{"compound": "TiSiO4", "space_group": "No. 186", "method": "GGA-PBEsol", "incompressibility [GPa]": 117}
{"compound": "In5Ga2N7", "space_group": "I-4m2", "method": "GGA-PBEsol", "incompressibility [GPa]": 147}
{"compound": "Fe2CoGe", "space_group": "P4/mmm", "method": "PET-OMat-S (machine-learned potential)", "incompressibility [GPa]": 151}
{"compound": "InGaP2O8", "space_group": "No. 5", "method": "PBE0", "incompressibility [GPa]": 14}
{"compound": "Nb2AuB2", "space_group": "No. 65", "method": "PET-OMAD-S (machine-learned potential)", "incompressibility [GPa]": 203}
{"compound": "Ga3Al2BP6", "space_group": "No. 156", "method": "GGA-PBEsol", "incompressibility [GPa]": 92}
{"compound": "KLu2NbO6", "space_group": "No. 146", "method": "HSE03+SOC", "incompressibility [GPa]": 125}
{"compound": "Bi2Se3", "space_group": "R-3c", "method": "GGA-PBEsol", "incompressibility [GPa]": 49, "expt.": "Bi2Se3 (R-3m): bulk modulus 32.9 GPa (powder, equation-of-state fit)"}
{"compound": "Ru3IrNi2", "space_group": "No. 156", "method": "HSE06 hybrid DFT", "incompressibility [GPa]": 302}
{"compound": "Rh7Sn", "space_group": "No. 225", "method": "GFN1-xTB (tight binding)", "incompressibility [GPa]": 213}
{"compound": "Ru2PtAl3", "space_group": "No. 123", "method": "PET-OMat-S (machine-learned potential)", "incompressibility [GPa]": 192}
{"compound": "Co2NiCu3Zn3Al3", "space_group": "No. 35", "method": "GGA-PBEsol", "incompressibility [GPa]": 148}
{"compound": "InGa2AlSbP3", "space_group": "No. 6", "method": "GFN1-xTB (tight binding)", "incompressibility [GPa]": 69}
{"compound": "ZrTiPd", "space_group": "I4mm", "method": "GGA-PBEsol", "incompressibility [GPa]": 143}
{"compound": "GeSi2", "space_group": "No. 119", "method": "r2SCAN meta-GGA", "incompressibility [GPa]": 89}
{"compound": "RbSnTe2F", "space_group": "No. 11", "method": "PET-MAD-S 1.6 (machine-learned potential)", "incompressibility [GPa]": 19}